According to HSE06+D4, SiO2 (silicon dioxide) (space group #152) (+1.2% equibiaxial strain in (0001)) has a calculated smallest direct gap of 8.070 eV. When unstrained SiO2 (P42/mnm) is measured, the optical gap is 8.75 eV (single crystal, 290 K, optical absorption threshold).
At the r2SCAN level, TiWAl6 (space group #12) shows a mean W-site bond distance (CN = 12) of 2.784 Å.
According to PW91, GeInSbSe4 (space group #119) (constrained to the GeBiSbSe4 lattice) has a calculated band gap Eg of 0.00 eV.
At the LDA level, IrPt2Te6 (space group #12) (remark: doubtful: it includes the strain energy of another functional's geometry) shows an enthalpy of formation of -0.37 eV/atom.
According to optB88-vdW, AgBiCl4 (space group #12) (remark: doubtful: it includes the strain energy of another functional's geometry) has an enthalpy of formation of -0.97 eV/atom.
At the PBE level, CrFe4As2 (space group #136) shows a largest atomic spin magnetic moment of 3.090 Bohr magnetons.
At the PBE level, a sheet of MoS2 shows a lattice parameter a of 3.185 Å, a mean nearest-neighbour (NN) spacing of 2.413 Å, a z_max − z_min of the atomic positions of 3.126 Å, a smallest first-neighbour distance of molybdenum of 2.413 Å and a first-shell Mo bond distance (max.) of 2.413 Å.
At the PET-OMat-S (machine-learned potential) level, HfNbSi2 (space group #47) shows a softest optical mode frequency at q = 0 (negative if unstable) of -84.71 cm⁻¹.
At the PET-OMAD-S (machine-learned potential) level, CaZnW2O8 (space group P2) shows a softest optical mode frequency at q = 0 (negative if unstable) of 64.64 cm⁻¹.
According to PBEsol, SnSi5Ge6 (space group #5) (uniaxially strained by +3% along [010]) has a calculated band gap Eg of 0.25 eV.
At the r2SCAN level, NbZrTi2O8 (space group #115) shows a calculated band gap Eg of 0.00 eV.
At the PET-MAD-S 1.6 (machine-learned potential) level, Al5P2As2Sb (space group Imm2) shows a softest optical mode frequency at q = 0 (negative if unstable) of 65.61 cm⁻¹.
According to MACE-MPA-0 (machine-learned potential), CoPt (space group #221) has an energy relative to the P4/mmm phase of 169.4 meV/atom.
According to PBE, NiZnInSn (space group #156) has a calculated band gap Eg of 0.00 eV.
According to PET-OMAD-S (machine-learned potential), WAg (space group Cmmm) (at 5 GPa) has an average volume per atom of 15.6 Å3/atom.
At the PW91 level, AuMnS2 (space group #166) shows a net magnetization of 0.00 Bohr magnetons per atom.